{"compound": "Ba5InIr4O18", "space_group": "P1", "method": "r2SCAN", "volume [Å³ per atom]": 15}
{"compound": "AgBi3S5(11-1)", "space_group": "C2/m", "method": "r²SCAN+rVV10", "surface energy [J/m²]": 0.5}
{"compound": "Zr2AlSi(001)", "space_group": "Amm2", "method": "PET-MAD, on structures that it relaxed and DFT didn't", "remark": "on the first side of (001), with the saddle 1.11 eV below the gas", "barrier to splitting gaseous CO by a learned potential, which relaxed the structures [eV]": 0.00}
{"compound": "Mn3Nb6O11", "space_group": "P-3m1", "system": "neutral vacant Nb site", "method": "r2SCAN", "change of the net moment by a vacancy [μB]": 1}
{"compound": "mitrofanovite Pt3Te4", "method": "r²SCAN+D4", "energy of formation [eV per atom]": -0.4}
{"compound": "Sr2MoO5", "space_group": "Pnma", "method": "r²SCAN+rVV10", "shear modulus [GPa]": 56, "Young's modulus [GPa]": 143}
{"compound": "cadmium pyroniobate", "space_group": "Fd-3m", "method": "HSE06", "calculated least direct gap [eV]": 4.01}
{"compound": "MgCo6P4", "space_group": "P-6m2", "method": "r2SCAN", "volume [Å³ per atom]": 11, "lab value": "volume 11.62 Å³/atom (diffraction)"}
{"compound": "YTa3N6", "space_group": "P21/m", "system": "start: r²SCAN", "method": "G0W0@r²SCAN", "least direct gap by G0W0 from r2SCAN [eV]": 0.88, "excess of the least direct gap over the band gap by G0W0 from r2SCAN [eV]": 0.00}
{"compound": "calcium orthostannate", "space_group": "Pbam", "method": "PBEsol", "energy of formation [eV per atom]": -2.6}
{"compound": "Ba11Sr4YO16(301)", "space_group": "I4/mmm", "method": "r2SCAN", "surface energy [J/m²]": 0.5}
{"compound": "CaNi4Ga2", "space_group": "I4/mcm", "method": "r2SCAN", "shear modulus [GPa]": 31, "Young's modulus [GPa]": 86}